Calculated properties

CuKCs2F6 double perovskite by LDA (remark: without LO-TO splitting) -> highest phonon wavenumber at q = 0 (without LO–TO splitting) 502 cm⁻¹
GaAl2Sb3 (space group C222) by r²SCAN -> formation energy -0.26 eV per atom
indium vanadate (space group Cmcm, #63), shear strain of +0.75% between the [010] and [001] directions by SOGGA11-X -> calculated energy band gap 6.99 eV
Ba2LaRuO6 (space group R-3) by SevenNet-0 (machine-learned potential) (remark: not the ground state) -> formation energy -2.41 eV per atom
MgHgO2 (space group C2/c) by HSE06 -> mean separation ⟨d⟩ between magnesium and its 6 closest neighbors 2.145 Å
WNiP (space group P-62m) by PBEsol -> density 12.55 g/cm^3, average nearest-neighbor distance 2.287 Å, lattice parameter a 5.783 Å, c-axis length 3.747 Å, average nearest-neighbor distance at the 11-coordinate W site 2.658 Å
CuNiSb2 (space group P-3m1, #164) by rev-vdW-DF2 -> density of states N(E) averaged over approximately EF ± 0.2 eV 0.413 states/eV per atom, mean carrier speed at the Fermi energy 6.914 10⁵ m/s
HgGeS (space group P3m1, #156), -2.4% (0001) biaxial strain by r2SCAN+rVV10 -> strain along the (0001) plane normal 2.053 %
RhCo2Sn (space group P4/mmm) by HSEsol -> calculated energy band gap 0.00 eV
InScSb2Se6 (space group R3m, #160) by optB88-vdW (remark: doubtful: it includes the strain energy of another functional's geometry) -> formation energy -0.67 eV per atom
La2PdIrGa4 (space group Amm2) by r²SCAN -> density 8.626 g/cm^3, average nearest-neighbor distance 2.710 Å, lattice parameter a 6.950 Å, b lattice parameter 4.264 Å, c-axis length 11.11 Å, average nearest-neighbor distance at the 12-coordinate Ga site 3.080 Å
GaInHgTe4 (space group I-4, #82) by r²SCAN -> average volume per atom 34.2 Å³/atom
Li3SbS4 (space group P-43m), +0.5% biaxial strain in the (001) plane by r²SCAN -> average volume per atom 21.7 Å³/atom
ScInN2 (space group Pmmn), -2% uniaxial strain along [001] by OFR2 -> strain energy per atom 4.794 meV atom⁻¹, uniaxial stress (tension positive) -6.378 GPa
InZnPtBa (space group R3m, #160) by r²SCAN -> lowest q = 0 optical phonon frequency ν_opt (minus sign if imaginary) 60.23 cm⁻¹
Bi2AsS (space group R-3m, #166) by PBEsol -> lattice parameter a 3.994 Å, c-axis length 22.10 Å, density 8.568 g/cm^3, average nearest-neighbor distance 2.946 Å
NiFe2Nb (space group P4/mmm, #123), at 2.5 GPa by PBEsol+SOC -> magnetic moment per atom 0.66 μB per atom
SnMg6O8 (space group Fm-3m, #225) by PBEsol -> lowest q = 0 optical phonon frequency ν_opt (minus sign if imaginary) 174.7 cm⁻¹, one-third of the trace of the high-frequency dielectric tensor 3.337, orientation-averaged phonon thermal conductivity at 300 K 10.55 W m⁻¹ K⁻¹, orientation-averaged phonon thermal conductivity at 300 K for isotopically pure material 10.81 W m⁻¹ K⁻¹, polarization-averaged long-wavelength refractive index 1.827, birefringence Δn (ne − no) 0.000
BiTeO (space group I4/mmm, #139), in the BiSeO lattice by SG4 -> density of states N(E) averaged over approximately EF ± 0.2 eV 0.133 states/eV per atom
trinickel aluminide (space group Fm-3m, #225) by AM05 -> average volume per atom 11.0 Å³/atom
Cu3Ba2Se5 (space group Cmmm, #65) by HSE06 -> density of states N(E) averaged over approximately EF ± 0.2 eV 0.246 states/eV per atom
Pd3Mg2Ca (space group P4/mmm, #123) by MACE-MPA-0 (machine-learned potential) -> average volume per atom 18.0 Å³/atom
In4NSb2As (space group Pmm2, #25) by HSE06 (remark: doubtful: the k-mesh, or the interpolation on it, may be too coarse) -> density of states N(E) averaged over approximately EF ± 0.4 eV 0.087 states/eV per atom
ZnAu2SiS4 (space group Pmn21, #31) by PET-OMAD-S+D3(BJ) (machine-learned potential) (remark: without LO-TO splitting) -> highest phonon wavenumber at q = 0 (without LO–TO splitting) 530 cm⁻¹
CaFe2Al3 (space group P4/mmm) by SevenNet-0 (machine-learned potential) -> lowest q = 0 optical phonon frequency ν_opt (minus sign if imaginary) 109.6 cm⁻¹
Ca4Bi6O13 (space group Amm2), at 20 GPa by HSE06 -> average volume per atom 13.5 Å³/atom
C2Cl4S2 (space group P21/c, #14), at 1.5 GPa by r2SCAN+D3(BJ) (remark: without LO-TO splitting) -> highest phonon wavenumber at q = 0 (without LO–TO splitting) 841 cm⁻¹
Rb2SCl4IBr (space group I4mm, #107) by HSE06 -> calculated direct band gap 2.413 eV
Pb2SnS3 (space group Immm) by r²SCAN -> average volume per atom 26.0 Å³/atom
CoTe5 (space group P2/m, #10), at 1 GPa by PBEsol+SOC -> calculated energy band gap 0.00 eV
AlB2-type yttrium disilicide, under uniaxial strain of +1.2% in the [1-100] direction by PBEsol -> average volume per atom 18.5 Å³/atom [expt.: unstrained YSi2 (P6/mmm): volume = 17.53 Å³/atom (diffraction)]
Zn5HgS4Te2 (space group R3, #146), shear strain of +4.5% between the [11-20] and [0001] directions by LDA -> strain energy per atom 2.768 meV atom⁻¹, τ_shear 0.882 GPa